First-principles data

Formula, Symmetry, System, Method, Remark, Result, lab value
MnAlSn, P4/nmm, -, PET-OMat-S (machine-learned potential), -, volume 17.5 Å³/atom, -
rhombohedral H6SeSBr2, R3m, +1% biaxial strain parallel to (0001), HSE06+D3, doubtful, hole mass (harmonic mean over directions) 0.844 m_e, -
wolframite-type MgWO4, P2/c, uniaxial [010] strain of -0.5%, TM, -, calculated band gap 3.33 eV, "unstrained MgWO4 (P2/c): band gap = 4.95 eV (77 K, excitation threshold of thermally stimulated luminescence)"
C6H4S4, P-1, at 1.5 GPa, SCAN, doubtful, mean electron mass 2.39 m_e, -